{"compound": "BiSbSe3", "space_group": "R3m", "method": "MACE-MPA-0+D3(BJ) (machine-learned potential)", "V/N [Å^3/atom]": 27.3}
{"compound": "ScGeSbSe4", "space_group": "Cm", "method": "rev-vdW-DF2", "V/N [Å^3/atom]": 24.8}
{"compound": "Sn3Ge2SiN8", "space_group": "Pm", "method": "PBE+D3", "heat of formation [eV per atom]": -0.07}
{"compound": "Y2Sc3N5 (yttrium scandium nitride)", "space_group": "Immm", "system": "(010) facet, 7.0 Å thick", "method": "PBEsol", "ionization energy [eV]": 3.37}
{"compound": "Al5GaP4Sb2", "space_group": "P1", "system": "germanium on the antimony site (next to 4 Al), on 1 of 4 sublattice sites", "method": "TPSS", "remark": "doubtful: it includes the strain energy of another functional's geometry", "substitution energy E_sub [eV]": 0.35}
{"compound": "TaNiB2 (tantalum nickel boride)", "system": "(001)-oriented film, thickness ≈ 8 Å, Fe substituted for the outermost Ni", "method": "PBEsol", "net magnetization [μB per atom]": 0.15}
{"compound": "TaMoC2 (tantalum molybdenum carbide)", "space_group": "P-6m2", "method": "optB88-vdW", "DOS within ~0.4 eV of EF [states/eV per atom]": 0.525}
{"compound": "Ga6TeSe5", "system": "neutral missing gallium atom (next to 1 Ga, 2 Se and 1 Te) in a sheet, supercell size: 36 atoms", "method": "PBEsol", "thickness between the outermost atoms [Å]": 5.184, "average nearest-neighbor outward relaxation at the defect site [Å]": -0.268, "largest atomic shift in the host crystal [Å]": 1.417}
{"compound": "TiV4Si3 (titanium vanadium silicide)", "space_group": "I4/mcm", "system": "(101) facet, 8.5 Å thick", "method": "PET-OMAD-S (machine-learned potential)", "surface energy per unit area [J/m²]": 2.32}
{"compound": "HfTa3Se3O5", "space_group": "Pmm2", "method": "MACE-MPA-0 (machine-learned potential)", "remark": "doubtful: the cell and its end members may not have kept one structure", "energy of mixing ΔE_mix (reference states: HfTa3O8 and HfTa3Se8, both in space group Pmmm) [meV/atom]": 66.59}
{"compound": "TiSiC2", "space_group": "R3m", "system": "niobium on the titanium site, on 1 of 7 sublattice sites", "method": "PBE", "net spin magnetic moment per cell [μ_B]": 0.950, "max. atomic spin moment ms [μ_B]": 0.066}
{"compound": "KSnAs (potassium tin arsenide)", "space_group": "P6_3mc", "system": "gallium on the tin site, on 1 of 8 sublattice sites", "method": "HSEsol", "theoretical highest occupied to lowest unoccupied eigenvalue gap [eV]": 0.131, "net spin magnetic moment per cell [μ_B]": 1, "max. atomic spin moment ms [μ_B]": 0.157}
{"compound": "W-Mo compound WMo", "space_group": "Cmmm", "system": "(010) facet, 8.9 Å thick", "method": "vdW-DF", "theoretical Eg [eV]": 0.00}
{"compound": "Bi2Sb2Te5Se", "space_group": "Cm", "system": "(010) surface, 8.6 Å film", "method": "PBE", "conduction band minimum below the vacuum level [eV]": 4.03}
{"compound": "Ru-Co-Ni compound RuCo3Ni2", "space_group": "P3m1", "system": "(11-20) facet, 7.6 Å thick", "method": "vdW-DF2", "net magnetization [μB per atom]": 1.07}
{"compound": "InGaP2 (indium gallium phosphide)", "space_group": "R-3m", "system": "(11-20) facet, 7.6 Å thick", "method": "LDA", "electron work function [eV]": 5.11}
{"compound": "fluorite-type PtAl2", "space_group": "Fm-3m", "system": "(111) surface, 6.8 Å film", "method": "PBEsol", "remark": "doubtful", "DOS within ~0.2 eV of EF [states/eV per atom]": 0.407}
{"compound": "CoNiGeSi", "space_group": "P21", "system": "(001) surface, 13.6 Å film", "method": "PBE", "electron work function [eV]": 4.35}
{"compound": "La2HfWO8", "space_group": "Pc", "system": "neutral La vacancy (site 2 of 2), 24-atom cell", "method": "PBE", "net spin magnetic moment per cell [μ_B]": 2.999, "max. atomic spin moment ms [μ_B]": 0.488}
{"compound": "TiSnSe4 (titanium tin selenide)", "space_group": "P3m1", "method": "HSE06", "theoretical largest Eg near the Fermi energy [eV]": 0.494, "theoretical highest occupied to lowest unoccupied eigenvalue gap [eV]": 0.494}
{"compound": "MgZnO2", "space_group": "P-4m2", "system": "Sb substituting for Mg, 1 in 8", "method": "LDA", "substitution energy E_sub [eV]": 5.77}
{"compound": "TiNbSi4 (titanium niobium silicide)", "space_group": "F222", "system": "neutral missing titanium atom, vs. pure elements, 36 atoms/cell", "method": "PBE", "remark": "doubtful: it includes the strain energy of another functional's geometry", "defect formation energy [eV]": 3.86}
{"compound": "ZnSeO3 (zinc selenite)", "space_group": "Pnma", "method": "SevenNet-0 (machine-learned potential)", "V/N [Å^3/atom]": 12.0, "experimental value": "ZnSeO3 (Pbca): volume 13.40 Å³/atom (diffraction)"}
{"compound": "Pt-Au compound Pt3Au", "space_group": "C2/c", "system": "neutral missing gold atom, Pt-rich environment, 32 atoms per supercell", "method": "PBEsol", "defect formation energy [eV]": 1.05}
{"compound": "BeZn3O4 (beryllium zinc oxide)", "space_group": "I-42m", "system": "neutral missing zinc atom (site 1 of 2), vs. pure elements, 32 atoms/cell", "method": "SevenNet-0 (machine-learned potential)", "defect formation energy [eV]": 4.90}
{"compound": "ZrRuP", "space_group": "Pnma", "system": "(010) surface, 3.9 Å film", "method": "PBE", "DOS within ~0.2 eV of EF [states/eV per atom]": 0.812}
{"compound": "theta-aluminum(III) oxide", "system": "(100) facet, 22.9 Å thick", "method": "AM05", "ionization energy [eV]": 6.71}
{"compound": "Y-Pt compound YPt5", "space_group": "P6/mmm", "system": "scandium on the yttrium site, on 1 of 6 sublattice sites", "method": "MACE-MPA-0 (machine-learned potential)", "substitution energy E_sub [eV]": 1.08}
{"compound": "bcc indium metal", "system": "(001) facet, 5.6 Å thick", "method": "LDA+SOC", "remark": "doubtful", "electron work function [eV]": 4.35, "experimental value": "In (phase not stated): work function 4.12 eV (polycrystal or average over low-index faces)"}
{"compound": "GaAlP2 (gallium aluminum phosphide)", "space_group": "P3m1", "system": "(11-20) facet, 5.8 Å thick", "method": "r2SCAN", "mean nearest-neighbor separation [Å]": 2.324, "slab thickness d between the centres of the outermost atoms [Å]": 4.191, "shortest nearest-neighbor distance [Å]": 2.292}
{"compound": "TiSi (titanium monosilicide)", "system": "(001)-oriented film, ~10 Å thick", "method": "PW91", "DOS within ~0.2 eV of EF [states/eV per atom]": 0.846}
{"compound": "YSc3InN5", "space_group": "Cm", "system": "neutral Sc vacancy (site 3 of 3), 30-atom cell", "method": "SCAN", "remark": "doubtful: the moment doesn't fit the electron count, so bands are partly filled on this k-mesh", "net spin magnetic moment per cell [μ_B]": 2.276, "max. atomic spin moment ms [μ_B]": 0.333}